{"compound": "Al2BrClSe2", "space_group": "No. 25", "system": "under biaxial strain of -1.2% in the (001) plane", "method": "PBEsol+D3(BJ)", "atomic volume [A^3/atom]": 20.9}
{"compound": "Hg4TeSeS2", "space_group": "Cm", "method": "Stillinger-Weber (force field)", "atomic volume [A^3/atom]": 27.8}
{"compound": "CuTlSe2", "space_group": "I-42d", "experiment": "volume = 24.81 Å³/atom (diffraction)", "method": "MACE-MPA-0 (machine-learned potential)", "atomic volume [A^3/atom]": 26.6}
{"compound": "AsCoCr", "space_group": "No. 129", "system": "under biaxial strain of +3% in the (001) plane", "method": "LDA", "atomic volume [A^3/atom]": 12.5}
{"compound": "cubic K3Sb", "experiment": "volume = 38.29 Å³/atom (diffraction)", "method": "r²SCAN", "atomic volume [A^3/atom]": 37.8}
{"compound": "ordered AlSe0.5S0.5", "space_group": "No. 186", "method": "PET-OMat-S+D3(BJ) (machine-learned potential)", "atomic volume [A^3/atom]": 23.0}
{"compound": "MoS4Ta", "space_group": "No. 187", "system": "under biaxial strain of +1% in the (0001) plane", "method": "PBE+D3(BJ)", "atomic volume [A^3/atom]": 18.3}
{"compound": "GaInO3", "space_group": "No. 8", "system": "under biaxial strain of +1.5% in the (100) plane", "experiment": "unstrained GaInO3 (P63/mmc): volume = 11.42 Å³/atom (diffraction)", "method": "MACE-MPA-0 (machine-learned potential)", "atomic volume [A^3/atom]": 12.6}
{"compound": "Cu2ZnSnSSe3", "space_group": "Cm", "system": "+2% biaxial strain in the (001) plane", "method": "PBE+D3", "atomic volume [A^3/atom]": 22.7}
{"compound": "IrRhCu6", "space_group": "P-6m2", "system": "at 8 GPa", "method": "LDA", "atomic volume [A^3/atom]": 11.3}
{"compound": "Hg2Te3Zn", "space_group": "No. 44", "system": "uniaxially strained by +3% along [010]", "method": "PBE", "atomic volume [A^3/atom]": 34.6}
{"compound": "CdMg2O4Zn", "space_group": "No. 115", "method": "RPBE", "atomic volume [A^3/atom]": 13.7}